Simulation summary

[r²SCAN] CsRbMg2Sb2 (P4mm): mass per unit volume = 3.960 g/cm^3, average nearest-neighbor distance = 3.219 angstrom, a-axis length = 4.919 angstrom, lattice parameter c = 8.847 angstrom, avg. NN distance at the Sb site (4 neighbors) = 2.935 angstrom
[mBJ] Ca2BiSbO6 (C2/m), at the lattice parameters of Ca2InSbO6: calculated E_g = 3.44 eV
[PBEsol] CsRb2Br3 (P-3m1): average volume per atom = 42.2 Å^3/atom
[mBJ] Sr2Zr3O8 (C2/m): electron effective mass = 1.41 m_0
[HSE06] Li2Be2PSb (P4mm): calculated E_g^dir = 1.445 eV
[MN12-L] Mg6PtAg (I4/mmm): N(E) within ~0.2 eV of E_F = 0.292 states/eV per atom
[r²SCAN] Ba2CuS3 (Immm): average volume per atom = 26.9 Å^3/atom
[B3LYP] Be3ZnS3Se (P3m1): calculated E_g = 4.57 eV
[PBEsol] TaNiGa (F-43m), -1% isotropic strain within the (001) plane: strain energy = 3.168 meV per atom, avg. in-plane stress (+ = tension) = -3.365 GPa
[rVV10] Ru2CuAl6 (P-3m1): average volume per atom = 17.0 Å^3/atom
[PBEsol] BaHfSe3 (P-1): average volume per atom = 27.4 Å^3/atom
[vdW-DF2] GaAlB2P4 (Amm2), -2% isotropic strain within the (001) plane (remark: without LO-TO splitting): maximum zone-center phonon frequency (no LO-TO splitting) = 647 cm⁻¹
[vdW-DF3-opt2] Ni6BiSb (Cmmm): N(E) within ~0.4 eV of E_F = 0.945 states/eV per atom, mixing energy relative to Ni3Sb and Ni3Bi in the I4/mmm structure = 5.142 meV per atom
[PET-MAD-S 1.6 (machine-learned potential)] Mo5Ru (P4/mmm): E_f = 0.07 eV/atom
[rev-vdW-DF2] 2H-WSe2 (P63/mmc), -3% uniaxial strain along [0001]: frequency of the lowest Γ-point optical mode (negative values denote imaginary frequencies) = 27.64 cm⁻¹, direction-averaged lattice contribution to the thermal conductivity at room temperature = 34.74 W/m·K, κ_ph(300 K) perpendicular to the c axis = 49.71 W/m·K, κ_ph ∥ c at room temperature = 4.812 W/m·K, mean phonon thermal conductivity κ_ph at room temperature, excluding phonon-isotope scattering = 37.48 W/m·K [experiment: unstrained WSe2 (P63/mmc): thermal conductivity 40 W/(m K) (in the basal plane, 295 K, time-domain thermoreflectance), thermal conductivity 2.45 W/(m K) (along c, 295 K, time-domain thermoreflectance)]
[r²SCAN] W3Mo5 (P4mm), on the lattice of Ta3Mo5: electron-phonon resistivity at 300 K = 7.9 μΩ-cm